r2SCAN0 gives tetradymite-type Sb2Te2Se a computed least direct gap of 1.16 eV. Measurements on it find a band gap of 0.34 eV (296 K, optical transmission).
HSE06+D3 gives tetragonal BiOBr [P4/nmm] an energy of formation of -1.2 eV per atom. When it is measured, the formation enthalpy is -1.03 eV/atom.
LAK predicts that åkermanite (dicalcium magnesium disilicate) has a computed band gap of 5.3 eV. As measured, it has an optical gap of 7.0 eV (roughly, between 10 K and room temperature, from the excitation spectra of Eu²⁺).
GGA-PBEsol gives Mo5Ge3 [P6_3/mcm, #193] a spin moment of Mo of 0.00 μB.
r2SCANh gives Ba3Gd2P4S16 [Pbcn, #60] (remark: in its own antiferromagnetic order) a net moment of 0.0 μB per atom.
HSE06 hybrid DFT predicts that chromium(III) fluoride [R-3c, #167] has a lattice constant a of 5.117 Å and a lattice constant c of 13.191 Å. When it is measured, a = 4.986, c = 13.214 Å (time-of-flight neutron powder diffraction).
OFR2 predicts that aluminum hydride [R-3c, #167] has an energy of formation of -0.1 eV per atom. When it is measured, the formation enthalpy is -11 kJ/mol, or -0.0285 eV/atom.
revTPSS gives Ni31Si12 [P321, #150] a spin moment of Ni of 0.00 μB.
RPBE gives ZnTe [F-43m] a lattice constant a of 6.266 Å. Experimentally, it has a = 6.104 Å (300 K).
r2SCAN+rVV10 predicts that rutile chromium dioxide has a spin moment of Cr of 1.82 μB.
r2SCAN0 gives jalpaite Ag3CuS2 (geometry optimized with r2SCAN) a computed band gap of 1.9 eV. In the lab, it shows a band gap of 1.05 eV (room-temperature tetragonal, powder, 300 K, diffuse reflectance).
rVV10 predicts that nantokite (copper(I) chloride) (remark: without LO-TO splitting) has a top optical phonon of 137 cm⁻¹. As measured, CuCl (F-43m) has a highest zone-centre phonon of 173 cm⁻¹ (single crystal, 80 K, Raman).
HSE06 with spin-orbit coupling predicts that Tl6SI4 [P4/mnc, #128] (using the r2SCAN-rVV10 relaxed structure) has a computed band gap of 1.8 eV. As measured, it has a band gap of 2.1 eV.
r2SCAN+D4 gives Cu3CdTi4O12 [Im-3, #204] a spin moment of Cu of 0.64 μB.
AFQMC gives gamma-indium monoselenide (using the r2SCAN-rVV10 relaxed structure) a cohesive energy of 3.26 eV per atom.
r2SCAN meta-GGA predicts that YbCd6 [I23, #197] has an energy of formation of -0.2 eV per atom.
r2SCAN meta-GGA predicts that AlOCl [Pmmn] has a volume of 15 Å³ per atom. When it is measured, the volume is 16.71 Å³/atom (diffraction).
HSE06, corrected for spin-orbit coupling gives half-Heusler TiPtSn an energy of formation of -1.0 eV per atom.
PBE0 gives farringtonite magnesium phosphate [P2_1/c, #14] an energy of formation of -2.8 eV per atom. In the lab, it shows a formation enthalpy of -3780.7 kJ/mol, or -3.0142 eV/atom (298 K).
r2SCAN0 gives aluminum arsenide an electronic permittivity of 7.57. In experiments on it, the electronic permittivity is 8.16 (300 K).
r2SCAN+D3 predicts that inverse spinel copper ferrite [Imma, #74] (remark: D3 may have made this false) has a lattice constant a of 5.758 Å, a lattice constant b of 5.732 Å and a lattice constant c of 8.795 Å.
DD-r2SCANH with spin-orbit coupling predicts that 1:2 ordered perovskite barium magnesium tantalate (geometry optimized with r2SCAN) has a computed least direct gap of 5.89 eV.
r2SCAN0 gives Ca4Al6WO16 [I-43m] a computed least direct gap of 6.55 eV.
r2SCAN+rVV10 gives rhombohedral silver tantalate [R3c, #161] a cohesive energy of 6.28 eV per atom.
BLYP predicts that cubic barium fluoride [Fm-3m, #225] has an electronic permittivity of 2.28. When it is measured, the electronic permittivity is 2.12 (295 K, infrared reflectivity).
B3LYP predicts that SrGeO3 [Pm-3m] has an electronic permittivity of 4.16.
optB88-vdW predicts that rutile FeF2 [P42/mnm] has an isotropic shear modulus of 30.9 GPa, an isotropic Young's modulus of 84.3 GPa, an isotropic Poisson's ratio of 0.363, an elastic constant C11 of 115 GPa, an elastic constant C12 of 94.6 GPa and an elastic constant C13 of 86.7 GPa. As measured, it has a C11 of 121.1 GPa (298 K), a C12 of 92.75 GPa (298 K) and a C13 of 93.04 GPa (1.5 K).
r2SCAN0 gives KAl3(SO4)2(OH)6 [R-3m] a Debye temperature of 678 K.
HSEsol gives wurtzstannite copper cadmium germanium sulfide a lattice constant a of 7.648 Å, a lattice constant b of 6.498 Å and a lattice constant c of 6.248 Å. In the lab, Cu2CdGeS4 (Pmn21) shows a = 7.702, b = 6.549, c = 6.293 Å (orthorhombic wurtzite-like, diffraction, on the paper's own axes).
r2SCANh predicts that IrAs3 [Im-3] has a computed band gap of 0.8 eV.
optB88-vdW predicts that CeIr2 [Fd-3m, #227] has an energy of formation of -0.8 eV per atom.
r2SCAN+rVV10 predicts that Ti2AlN [P63/mmc] has a cohesive energy of 5.92 eV per atom.